According to PBEsol, Mg3LiAg2 [P4/mmm] has a volume per atom of 18 Å³ per atom.
According to HSE06, RbKZnTe [No. 216] has a volume per atom of 38 Å³ per atom.
According to r²SCAN, BiNbO4 [No. 36] ((001)-plane biaxial strain: -0.75%) has a volume per atom of 14 Å³ per atom. Experiment gives unstrained BiNbO4 (P-1) a volume of 13.55 Å³/atom (diffraction).
At the PET-OMat-S (machine-learned potential) level, CrCo2Zn3 [No. 65] shows a volume per atom of 13 Å³ per atom.